At the GFN1-xTB (tight binding) level, β-silicon nitride (P63/m) (under uniaxial strain of +3% in the [0001] direction) shows an atomic volume of 11.5 Å³/atom. In the lab, unstrained Si3N4 (P63/m) shows a volume of 10.39 Å³/atom (150 K, diffraction).

According to DFT (PBEsol), monoclinic tin dioxide (C2) (+2% biaxial strain in (001), no Poisson relaxation) (remark: doubtful) has a directional harmonic mean hole mass ⟨1/m_h*⟩⁻¹ of 6.589 m_0.